First-principles data

When Bi (R-3m) is measured, the volume is 35.38 Å³/atom (diffraction). Bi [No. 141] was studied in r2SCAN+rVV10, where its mean atomic volume equals 33.0 Å³/atom.
Experimentally, CsICl2 (R-3m) has a volume of 35.27 Å³/atom (diffraction). Within r²SCAN, CsICl2 [R-3m] is found to have a mean atomic volume of 36.3 Å³/atom.
Within r²SCAN, Cr2MoO7 [No. 8] is found to have a shear modulus of elasticity of 59 GPa and a Young modulus of 156 GPa.
Within r2SCAN+U+rVV10, Cu3Fe3Sc5CrO15 [No. 157] is found to have a density of 4.60 g/cm3 and a decomposition energy ΔE_d (compound minus competing phases) of 45 meV atom⁻¹.
ZnGaAsPo [No. 160] was studied in r²SCAN, where its net spin moment equals 0.00 μB per atom.
ScTaN2 [No. 194] was studied in r²SCAN, where its E_form equals -1.87 eV/atom.
Within r2SCAN+rVV10, Cu2SnO5 [P63/mmc] is found to have an E_form of -0.86 eV/atom.
Within r²SCAN, Ba2WS5 [No. 12] is found to have a calculated E_g of 0.56 eV.
Within r2SCAN+rVV10, Au2SiTe3 [No. 2] (no spin) is found to have a density of 8.11 g/cm3 and an E_coh of 3.34 eV/atom.
Cu2Zn2MnSnO6 [No. 6] was studied in r2SCAN+U, where its bulk modulus equals 134 GPa.
In experiments on AlAsO4 (I-4), the volume is 13.29 Å³/atom (diffraction). AlAsO4 [No. 82] was studied in r2SCAN+rVV10, where its mean atomic volume equals 15.7 Å³/atom.
Within r²SCAN, ZrGe2 [No. 70] is found to have an E_form of -0.54 eV/atom.
LiMg2BiTe [R3m] was studied in r2SCAN+rVV10, where its density equals 4.50 g/cm3, its decomposition energy ΔE_d (compound minus competing phases) equals 25 meV atom⁻¹ and its E_coh equals 2.76 eV/atom.
Within HSE, Mn4Fe6O15 [No. 15] is found to have a calculated minimum direct band gap of 2.43 eV, a density of 5.24 g/cm3 and a decomposition energy ΔE_d (compound minus competing phases) of 30 meV atom⁻¹.
Experiment gives SiC (3C, F-43m) a smallest direct gap of 6.0 eV (298 K). Experiment gives SiC (phase not stated) a density of 3.16 g/cm³. 8H-SiC was studied in HSE, where its calculated minimum direct band gap equals 3.86 eV, its density equals 3.24 g/cm3 and its decomposition energy ΔE_d (compound minus competing phases) equals -276 meV atom⁻¹.
GaGe [No. 44] was studied in r²SCAN, where its net spin moment equals 0.00 μB per atom.
Within HSE06 without dispersion (on r2SCAN+rVV10's structures), Sc2Zr4O8Se2S [No. 164] (scheme: MBD-FI, parts: layers) is found to have an E_exf (HSE06, no dispersion) of -1.7 meV Å⁻².
BaMn2O6 [No. 123] (double counting: fixed, bands: pbesol, kelvin: 600) was studied in PBEsol+DMFT at 600 K with a fixed double counting, paramagnetic, where its PM-state E_gap (DMFT) equals 0.0 eV, its mass enhancement m*/m from DFT+DMFT equals 2.65, its Sommerfeld constant per formula unit calculated within DMFT equals 55.4 mJ/(mol K²), its largest long-lived local moment along one axis in paramagnetic DMFT equals 1.71 μ_B and its largest instantaneous local magnetic moment along one axis from DMFT equals 2.47 μ_B.
Within r²SCAN, Mg2Be9Si2 [I4/mcm] is found to have an E_form of 0.21 eV/atom.
Within PBEsol+DMFT at 600 K with U = 4.1 eV, BaMoO3 [R-3m] (u: 4.1, double counting: following, bands: pbesol, kelvin: 600) is found to have a DMFT magnetic-ion character of the band-edge states (lesser of the two edge values, 0 if there is no gap or a broad band defines it) of 0.00 %.
Bi2NiMnO6 [R3] was studied in r2SCAN+U, where its mean atomic volume equals 11.8 Å³/atom.
ZrFeSn2 [No. 59] was studied in r²SCAN, where its site magnetic moment (max.) equals 2.93 μ_B and its magnitude of the spin polarization at the Fermi level equals 25 %.
Ba2SnMo2N4 [No. 2] was studied in r²SCAN (remark: the magnetic order is undecided), where its site magnetic moment (max.) equals 0.05 μ_B, its μ_0M_s equals 0.00 T and its magnitude of the spin polarization at the Fermi level equals 7 %.
Within r2SCAN+DMFT at 600 K with a fixed double counting, Ta12CrGa5C6 [No. 189] (double counting: fixed, bands: r2scan, kelvin: 600) is found to have a DMFT magnetic-ion character of the band-edge states (lesser of the two edge values, 0 if there is no gap or a broad band defines it) of 0.00 %.